Simulation summary

cadmium metastannate in C2/m, #12, under biaxial strain of +1.6% in the (100) plane by HSE06@PBE -> computed Eg 2.23 eV [experiment: unstrained CdSnO3 (Pnma): band gap 3.0 eV (powder)]
CsFeTe2 in C2/c, #15 by GGA-PBE -> average distance from the Cs site to its 8 nearest neighbors 3.990 Å
zinc sulfide in P63/mmc, #194 by GGA-PBE (remark: doubtful: it includes the strain energy of another functional's geometry) -> E − E(P63mc, form 1) 337.4 meV per atom
CeCuBi in F-43m by PET-OMat-S (machine-learned potential) (remark: without LO-TO splitting) -> highest-frequency Γ mode without LO–TO splitting 144 1/cm
BiNbO6Sr2 in P4/mmm, #123 by MACE-MPA-0 (machine-learned potential) -> atomic volume 15.6 Å3/atom
N2NbRu in Pmm2, #25 by PET-OMAD-S (machine-learned potential) -> atomic volume 10.7 Å3/atom
silicon carbide in P63/mmc, #194 by GGA-PBE -> near-Fermi-level density of states (DOS, window half-width ≈ 0.2 eV) 0.115 states/eV per atom, energy relative to the R3m phase 783.8 meV per atom
AlB2Cr2 in Cmmm, #65 by LDA (VWN) -> near-Fermi-level density of states (DOS, window half-width ≈ 0.2 eV) 0.502 states/eV per atom